When the reaction BCl3(g) → BCl2* + Cl* (dissociative adsorption; the two halves go to neighbouring atoms of two dimers in one row) at whichever two nearby dimer atoms give the lowest path (bare Si and bare Si) on clean Si(001)-(2×1) (surface supercell of 2.36 nm²) is calculated with r2SCAN+rVV10, the ZPE shift of the initial-state adsorption energy (before reaction) is 0.00 eV.
We ran LAK on r2SCAN geometries on an O atom (bonded to 2 In and 1 Ga at 1.83 to 2.18 Å) in non-crystalline InGaZnO4 (defect-free quenched configuration #6) (remark: such values missed their lab check; a learned potential made the glass) and found that its C_Q(¹⁷O) is 5.02 MHz.
When CH3NH2* → CH3NH* + H* on Co(0001) is calculated with r2SCAN+rVV10//rev-vdW-DF2 (remark: not checked against measurements), the energy of reaction with all species adsorbed separately is -0.14 eV.
When the abstraction reaction AlH(CH3)2 + CH3 → AlH(CH2)(CH3) + CH4 in the gas phase is calculated with ωB97X-D3(BJ), the entropy of reaction at 298 K and 1 bar is -12.3 J/(mol K) and the ZPE contribution to the enthalpy of reaction is 7.7 kJ mol⁻¹.
When C_N-O_N in β-trisilicon tetranitride (P63/m) (ground-state structure at each charge state q) is calculated with HSE06 hybrid DFT (remark: the pair may not be bound; not checked against measurements), the donor level (+/0) above Ev is 1.21 eV, the pressure dependence of the (+1/0) level above EV, d(ET − EV)/dP is -4 meV/GPa and the pressure derivative of the (+1/0) level depth below the conduction-band minimum is 18 meV/GPa.
We ran DD-r2SCAN on La on Hf's site in HfZrO4 (Pc) (an ordered alloy, in its lowest form at each charge) (remark: not checked against measurements) and found that its algebraically smallest eigenvalue of Pij, the elastic dipole tensor, in the -1 charge state with EF at the valence-band edge (positive if the crystal expands) is 16.6 eV, its intermediate principal value of the force dipole tensor (elastic dipole, positive for dilation of the crystal) in the -1 charge state, EF at the valence band top is 20.2 eV and its maximum principal elastic dipole, charge -1, EF − E_VBM = 0 (positive for expansion) is 26.3 eV.
When a Hf atom (in C3H8HfN; bonded to N, and to 3 O of the surface) of the adsorbed product of the step O-H* + (O)2Hf(NEtMe)2* → (O)3Hf(NEtMe)* + HNEtMe (earlier: Hf(NEtMe)4 binds at O-H and loses NEtMe as HNEtMe, then the grafted group loses NEtMe as HNEtMe to another O-H) on hydroxylated α-Al2O3 (0001) facet with bridge-bonded OH at a surface concentration of 15.3/nm² (adsorbed at an areal density of 0.73/nm²) is calculated with r2SCAN+rVV10 (remark: the product may have lower forms), the internuclear distance of the hafnium-nitrogen bond is 2.06 Å, the minimum adsorbate–substrate bond length d(Hf–O) is 1.92 Å, the Hf-O bond length to surface (max) is 1.93 Å and the perpendicular height above the outermost heavy atom of the adsorbate-free substrate is 0.8 Å.
We ran r2SCAN on r2SCAN+rVV10 geometries on the reaction Si-O + H2O → Si-OH + H-O of one molecule with one Si-O bond in glassy Si2N2O (at one Si–O–Si linkage of 120°, 1.63 Å breaking bond selected for a low-energy saddle point, target Si bonded to 3 O and 1 N, leaving O to 2 Si) (remark: the same calculation in r2SCAN+rVV10 missed its lab check on reaction energies; a learned potential made the glass; the attacked bond doesn't fully break) and found that its energy of the product minus that of the free molecule plus the empty glass is -0.50 eV.
When tetrakis(dimethylamido)hafnium adsorbed on a full inhibitor layer of 1,2,4-triazole (bound by triazole → C2H3N3*; 3.8 per nm²), less one molecule per cell, on clean Ru(0001) (supercell area of 1.57 nm²) is calculated with r2SCAN+rVV10 (remark: it binds more strongly between the inhibitors), the nearest-neighbour distance from the molecule's H to surface Ru is 2.79 Å, the height of the precursor's Hf relative to the undisturbed layer's topmost non-H atom is 3.0 Å and the adsorbate net charge from Bader analysis is -0.01 e.
When gaseous BMeI2⁺ (doublet, rearranged, cation of: diiodo(methyl)borane) is calculated with ωB97X-D3(BJ), the boron–carbon distance is 1.523 Å and the shortest boron–iodine distance is 2.123 Å.
When a W atom (in F5W; bonded to 5 F, and to Si of the surface) of reacted WF6 (split into F5W (on Si) and F (on Si)) on clean NiSi(010) slab (Miller indices referred to the Pnma cell with b shortest) (adsorbed at an areal density of 0.89/nm²) is calculated with RPBE ΔSCF on r2SCAN+rVV10 geometries (remark: its lab check passed, but had no case like this; the thin slab distorts; the surface is metastable, as it has a lower form; its calibration, in a metal, may not carry over; other products may be lower; less sure for a transition metal in a compound), the binding energy Eb of the tungsten 4f7/2 level with respect to the Fermi energy after calibration to one experimental line is 33.67 eV.
When layer-ordered wurtzite AlN with B on 8.33% of cation sites, all in every second (0001) cation layer (no applied stress or strain, modeled with an Al44B4N48 cell) is calculated with r2SCAN+rVV10, the mean basal-plane Born effective charge of Al (⊥ c) is 2.53 e, the mean c-axis Born effective charge of Al is 2.70 e, the mean basal-plane Born effective charge of B (⊥ c) is 2.36 e, the mean c-axis Born effective charge of B is 2.33 e, the mean basal-plane Born effective charge of N (⊥ c) is -2.52 e and the mean c-axis Born effective charge of N is -2.67 e.
We ran r2SCAN meta-GGA on a Zn atom (neighbours O at 1.95, 1.99, 2.02 and 2.04 Å; nearest metal Ga at 3.11 Å) in amorphous multicomponent oxide with In, Ga and Zn cations in a mole ratio of 5:1:6 (defect-free quenched configuration #4) (remark: not checked against measurements; a learned potential made the glass) and found that its initial-state zinc 1s core-electron binding energy minus its mean value in the film without defects is -0.32 eV.
When the pristine NiAl(110) surface (cell area 0.92 nm²) is calculated with r2SCAN+rVV10, the surface work function is 4.87 eV.
When the reaction AlH3(NMe3) → AlH2(NMe3)* + H* (AlH3(NMe3) = trihydrido(trimethylamine)aluminium) on clean Cu(111) (A = 0.88 nm², P = 10 Pa) is calculated with transition-state theory on optB88-vdW//r2SCAN+rVV10 (remark: r2SCAN+rVV10 missed its lab check on sticking probabilities; assumes that the H is carried off; no saddle was found), the log10(r_net / s⁻¹) per site at 150 °C, competing reactions neglected is 4.4, the log10(r_net / s⁻¹) per site at 250 °C, competing reactions neglected is 4.4, the log10(r_net / s⁻¹) per site at 350 °C, competing reactions neglected is 4.3 and the log10(r_net / s⁻¹) per site at 450 °C, competing reactions neglected is 4.3.
We ran DFT (PBEsol) on PtHg (P4/mmm) and found that its unit-cell edge length a is 2.975 Å and its lattice parameter c is 3.876 Å. Experiment gives it a = 2.971, c = 3.825 Å (diffraction).
When CF4 on the hydroxylated (0001) surface of hexagonal La2O3 carrying 10.0 OH groups per nm² (adsorbed as the whole molecule, 0.83 per square nanometre) is calculated with RPBE-D3//r2SCAN+rVV10 (remark: not checked against measurements; one of several forms of this termination; the surface is metastable, as it has a lower form), the E_ads (negative for stable adsorption) is -0.11 eV.
When shear displacement of 1/3[-12-10] across the (10-10) slip plane in Ti (titanium) (P63/mmc) (3% compressive strain normal to the plane, including the work done against the constant normal stress) is calculated with RPBE on r2SCAN geometries (remark: not checked against measurements), the unstable SFE with both in-plane and out-of-plane relaxation is 376 mJ/m².
We ran rev-vdW-DF2 on solid Rh(C6H10)(C5H5) (C6H10 has SMILES C=C(C)C(=C)C) (molecular crystal, space group P21/c, Z = 4 in the primitive cell, hypothetical structure based on the Co analogue) (remark: this method missed its lab check on differences between like compounds; this functional's sublimation energies depend on the pseudopotentials) and found that its electronic sublimation energy (no vibrational corrections) is 90.1 kJ mol⁻¹, its estimated sublimation enthalpy ΔH_sub at 298 K (static ΔE_sub − 2RT) is 85.1 kJ mol⁻¹, its rigid-molecule static sublimation energy (in-crystal molecular geometry) is 91.8 kJ mol⁻¹ and its conformational energy change from the in-crystal to the relaxed gas-phase geometry is -1.7 kJ mol⁻¹.
We ran DFT (PBEsol) on W2As3 (C2/m) (r2SCAN structure, axes b < c < a) and found that its ρλ product (constant mean free path, from the direction-averaged conductivity) is 28.6 ×10⁻¹⁶ Ω m².
We ran PBE0-D3(BJ)/SMD//B3LYP-D4 on the aqueous cleavage of the Si-F bond of Si(OH)F2-F by water (helped by HF) (3 further explicit waters, etchant at 1 mol/L, associative path) (remark: this method missed its lab check; the change with temperature is unreliable) and found that its lg(k/s⁻¹) per bond from Eyring theory at 80 °C and c(etchant) = 1 mol/L is 4.6.
We ran r2SCAN meta-GGA on an O atom (bonded to 3 Zn; 2.79 Å from the defect) at an O vacancy holding one H (charge +1; as H on metal; the missing O was bonded to 1 Ga and 3 Zn; nearest metals Ga at 1.7 Å, Zn at 2.1 Å, Zn at 2.4 Å, Zn at 2.8 Å and Zn at 3.3 Å) in amorphous multicomponent oxide with In, Ga and Zn cations in a mole ratio of 1:3:6 (remark: not checked against measurements; a learned potential made the glass; without the cell's charged background, about 0.2 eV higher per unit of positive charge; with the core hole its sign may differ) and found that its initial-state oxygen 1s core-electron binding energy minus its mean value in the film without defects is -0.36 eV and its defect-induced initial-state shift in the O 1s binding energy of the same atom is -0.04 eV.
When the transition state of the gas-phase reaction SiCl3(CH2CH2CH3) + Si(OCH3)(OSiH3)3 → Si(OSiH3)3(OSiCl2(CH2CH2CH3)) + CH3Cl (singlet path; second reactant: a molecular model of a methoxy group; surface modeled: silica) is calculated with ωB97X-D3(BJ), the imaginary frequency ν‡ (absolute value) is 545 cm^-1 and the net charge of the first reactant fragment from Hirshfeld population analysis is -0.17 e.
When the ligand transfer O* + NbF5 → O-NbF4* + F*, which hands F to a top Ti atom (originally bonded to 5 O) on uncovered (110) surface of TiO2 in the rutile structure (cell area 1.15 nm²) is calculated with RPBE//r2SCAN+rVV10 (remark: not checked against measurements; sensitive to the slab's thickness), the adsorption energy of the unreacted molecule (negative = exothermic) is 0.04 eV, the reaction energy referenced to the separated reactants is -0.28 eV and the ΔE (separated reactants → product, best site) is -0.64 eV.
When polar orthorhombic (Pca21) Hf0.5Zr0.5O2 with Ta on 6.25% of the cation sites and N on 3.12% of the anion sites (stress-free, one quasi-random Hf15Zr15Ta2O62N2 cell) is calculated with r2SCAN+rVV10 (remark: not checked against measurements), the cell parameter a is 5.246 Å, the lattice parameter b is 5.031 Å and the lattice constant c is 5.060 Å.
We ran HSE06 ΔSCF on r2SCAN geometries on an O atom (neighbours Ga at 1.90 Å (which has 5 O), Ga at 1.97 Å (3 O), Ga at 2.17 Å (5 O); 3.02 Å from the defect) at interstitial H (charge -1; as H on metal; nearest metals Ga at 1.5 Å, Ga at 2.3 Å, Ga at 3.0 Å, Ga at 3.4 Å and Ga at 3.5 Å) in non-crystalline Ga2O3 (remark: not checked against measurements; a learned potential made the glass; usually not the lowest form at this charge; includes a lasting rearrangement of the glass; without the cell's charged background, about 0.2 eV higher per unit of positive charge) and found that its core-electron binding energy shift ΔCEBE of O 1s from the O mean in the defect-free film is -0.32 eV.
We ran r2SCAN+rVV10 on the P21/c monoclinic phase of HfO2 with Mg dopants on 6.25% of cation sites and Ta co-dopants on 12.5% (fully relaxed, single Hf26Ta4Mg2O64 SQS) and found that its mass density ρ is 9.887 g cm⁻³ and its ω_eff of the polar phonons is 342 cm^-1.
We ran r2SCAN meta-GGA on the fcc Rh(111)/C/fcc Rh(111) junction with 3.6 C atoms per nm² (bottom-to-top order, close-packed directions parallel, both leads aligned) (remark: an idealized interface) and found that its ⟨q_Bader⟩ of interlayer C is -0.59 e and its closest C-Rh approach is 2.00 Å.
When gaseous GaHCl2 (name: dichlorohydridogallium) is calculated with binary-encounter-Bethe (BEB) theory on Hartree-Fock orbitals with an ωB97M-V threshold (remark: not checked against measurements), the electron-impact TICS at 100 eV is 9.03 Å², the electron-impact TICS at 200 eV is 7.16 Å², the electron-impact TICS at 500 eV is 4.31 Å² and the electron-impact TICS at 1000 eV is 2.67 Å².
We ran optB88-vdW//rev-vdW-DF2 on the reaction 12 CoSi2(s) + Co(Me-amd)2(g) → Si3N4(s) + 13 CoSi(s) + 8 SiC(s) + 9 H2(g) (Me-amd: N,N'-dimethylacetamidinate) (remark: this method missed its lab check, putting depositions too far uphill) and found that its electronic contribution to the reaction energy is -11.50 eV, its Gibbs free energy change at 200 °C for gaseous reactants and products each at 1 bar is -16.44 eV, its Gibbs free energy change at 300 °C for gaseous reactants and products each at 1 bar is -17.07 eV and its Gibbs free energy change at 400 °C for gaseous reactants and products each at 1 bar is -17.71 eV.
When tetragonal ZrO2 (P42/nmc) whose cation sites are 12.5% Gd and 6.25% Ti and whose O sites are 3.12% vacant for charge compensation (fully relaxed, single Zr26Gd4Ti2O62 SQS) is calculated with HSE06 hybrid DFT (remark: the same calculation in r2SCAN+rVV10 missed its lab check; the tetragonal cell is distorted, and is tetragonal only on average; the cell is held, and may deform if free), the direction-averaged clamped-strain static permittivity is 32.0, the lowest principal static dielectric constant at constant strain is 26.7, the intermediate principal component of the static permittivity tensor (clamped) is 33.5 and the largest eigenvalue of the static dielectric tensor at fixed strain is 35.8.
When O migration by the interstitial mechanism in Pt (Fm-3m) is calculated with PBEsol + harmonic transition-state theory on rescaled r2SCAN geometries and vibrations (remark: the same calculation in r2SCAN missed its lab check on diffusivities; run without spin, though r2SCAN would give the crystal moments; most of the impurity would be trapped at vacancies, so a measured diffusivity would be lower), the log₁₀ D (D in m²/s) at 100 °C is -27.2, the log₁₀ D (D in m²/s) at 400 °C is -17.7, the log₁₀ D (D in m²/s) at 800 °C is -13.3, the diffusion activation energy Q (from the slope of the Arrhenius plot at 400 °C) is 1.58 eV and the log₁₀[D₀/(m² s⁻¹)] at 400 °C is -5.9.